Computed values

| formula | space group | case | functional | remark | calculated energy band gap [eV] | measured |
|---|---|---|---|---|---|---|
| orthorhombic InAl2BAs4 | Amm2, No. 38 | - | HSE06 | - | 0.64 | - |
| orthorhombic NbW2Mo3 | Amm2, No. 38 | - | LDA | - | 0.00 | - |
| cubic HfRhBi | F-43m, No. 216 | - | PBEsol | - | 0.30 | - |
| rhombohedral InAl4P2Sb3 | R3m, No. 160 | P = 4 GPa | HSE06 | - | 1.10 | - |
| Au3NbSe2Te2 | Cmm2 | - | DD-r2SCANH | - | 1.56 | - |
| BaMn2Bi2 | I4/mmm | at 1 GPa | r2SCAN+rVV10 | - | 0.36 | - |
| tetragonal NbTiGe | I4/mmm, No. 139 | in the NbNiGe lattice | vdW-DF-cx | - | 0.00 | - |
| Te4AsP3Se2 | Cm | - | B1WC | - | 0.75 | - |
| monoclinic TiSTe | C2/m, No. 12 | - | rev-vdW-DF2 | - | 0.00 | - |
| orthorhombic Mo2Sn3Sb | Fmm2, No. 42 | - | HSE06 | - | 0.00 | - |
| rhombohedral ordered GaP0.25Sb0.75 | R3m, No. 160 | in the Ga4PAs3 lattice | r2SCAN | - | 0.00 | - |
| LaScTa2O8 | C2 | -1% biaxial strain in the (100) plane | r2SCAN+SOC | - | 4.19 | - |
| monoclinic GaSi3C3N | Pm, No. 6 | - | GLLB-SC | - | 4.25 | - |
| monoclinic CsRbK2Cd4As4 | C2/m, No. 12 | +2.4% uniaxial strain parallel to [001] | vdW-DF-cx | - | 0.00 | - |
| B1 barium telluride | - | - | CAM-B3LYP | - | 5.06 | - |
| tetragonal BaFeRhP2 | I-4m2, No. 119 | +1% uniaxial strain parallel to [001] | HSE06 | - | 0.00 | - |
| orthorhombic LaPd2Pt2Ag | Imm2, No. 44 | - | HSE06 | - | 0.00 | - |
| CaAlNi4 | F-43m | on the lattice of CaMgNi4 | HSE06 | - | 0.00 | - |
| HgZnSe2 | R3m | - | HSE12s | - | 0.71 | - |
| orthorhombic TlInF2 | Imma, No. 74 | - | HSE06 | - | 2.21 | - |
| rhombohedral YAsO3 | R3m, No. 160 | - | LAK | - | 4.53 | - |
| LuZrN2 | R-3m | - | HSE06 | - | 0.00 | - |
| trigonal GaAl5Sb6 | P3m1, No. 156 | - | HSE06 | - | 1.37 | - |
| cubic KTO | - | strained +5.4% in shear between [001] and [110] | HSE06 | - | 3.38 | unstrained KTaO3 (Pm-3m): band gap 3.5 eV (powder, diffuse reflectance) |
| HgZn2SeTe2 | P2 | - | HSE06 | doubtful | 0.36 | - |
| monoclinic indium selenoiodide | C2/m, No. 12 | - | HSE06+D3 | - | 2.24 | - |
| Ga2Te3 | C2/m | - | revM06 | - | 2.17 | Ga2Te3 (F-43m): band gap 1.3 eV |
| tetragonal TaGe | I41md, No. 109 | - | HSE06 | - | 0.00 | - |
| trigonal TiSn2S3Se3 | P3m1, No. 156 | in the ZrSn2S3Se3 lattice | r2SCAN+D3(BJ) | - | 0.63 | - |
| cubic Fe2AlGe | Fm-3m, No. 225 | - | PBEsol+DMFT | - | 0.00 | - |
| trigonal CGe9Si2 | P3m1, No. 156 | - | HSE06 | - | 0.00 | - |
| orthorhombic ZnAlNO | Pca21, No. 29 | - | LDA+U | - | 2.31 | - |